Computed values

Calculations on Zn3PBi in Pmm2 (+1.6% biaxial strain in the (001) plane) with GGA-PBEsol yield a density of states within about 0.2 eV of the Fermi level of 0.237 states/eV per atom and a mean in-plane stress, positive in tension of 0.792 GPa.

Calculations on monoclinic ZnCdSSe in Cm (ε$_{biax}$ = +3% in the (010) plane) with SCAN yield a calculated band gap of 1.0 eV. Measurements on Cd0.5Zn0.5S0.5Se0.5 (wurtzite, P63mc) find a band gap of 2.45 eV (film, 300 K, optical transmission).

Calculations on rhombohedral ZnSiN$_{2}$ in R3m (ε$_{biax}$ = -3% in the (10$\bar{1}$0) plane) with r2SCAN+rVV10 yield an energy relative to the unstrained cell of 23.82 meV/atom and a mean in-plane stress, positive in tension of -12.66 GPa.

With rev-vdW-DF2, we obtain for rhombohedral PbGeCTe in R3m (with the lattice vectors of PbGeCSe) a mean distance to the nearest neighbour of 2.258 Å and a mean distance from the Te site to its first shell of neighbours of 2.705 Å.

With MS2, we obtain for monoclinic Pd$_{2}$TeSe$_{3}$ in P2$_{1}$ a density of states within about 0.4 eV of the Fermi level of 0.563 states/eV per atom.

With DFT-LDA, we obtain for PrFe2GaSb in I4mm (remark: doubtful) a formation energy of -0.4 eV/atom.

Calculations on hexagonal SnGeN$_{2}$ in P$\bar{6}$m2 with rev-vdW-DF2 yield a density of 5.743 g/cm³, a mean distance to the nearest neighbour of 2.025 Å, a lattice constant a of 3.508 Å, a lattice constant c of 5.951 Å and a mean distance from the Sn site to its 3 nearest neighbours of 2.025 Å.

Calculations on Cr4Mn3AgO12 in Im-3 with PBE+U yield a largest spin moment on one atom of 3.950 μB.